{"formula": "copper gallium oxide", "sg": "P3m1, #156", "xc": "GGA-PBE", "V/N [A^3/atom]": 12.7, "experimental value": "CuGaO2 (R-3m): volume = 11.32 Å³/atom (diffraction)"}
{"formula": "ordered AlTe0.25Se0.5S0.25", "sg": "P3m1, #156", "xc": "PBE+D3(BJ)", "electron effective mass m* [m0]": 0.45}
{"formula": "ordered LiTa0.5Nb0.5O3", "sg": "R-3, #148", "xc": "HSE06@PBE", "calculated bandgap energy [eV]": 4.82}
{"formula": "Pt2Si3", "sg": "P63/mmc, #194", "case": "+2.4% biaxial strain in the (0001) plane, other dimensions held", "xc": "GGA-PBE", "calculated bandgap energy [eV]": 0.00}
{"formula": "Co3PtSi8", "sg": "C2/m, #12", "xc": "GFN1-xTB (tight binding)", "V/N [A^3/atom]": 14.6}
{"formula": "ordered Sc0.5In0.5N", "sg": "R-3m, #166", "xc": "GGA-PBE", "calculated E_g (direct) [eV]": 2.601}
{"formula": "W6CdSiSe6", "sg": "P-6, #174", "xc": "PET-OMAD-S (machine-learned potential)", "V/N [A^3/atom]": 18.9}
{"formula": "indium niobate", "sg": "P2/c, #13", "xc": "r²SCAN", "formation energy from the elements [eV per atom]": -2.51}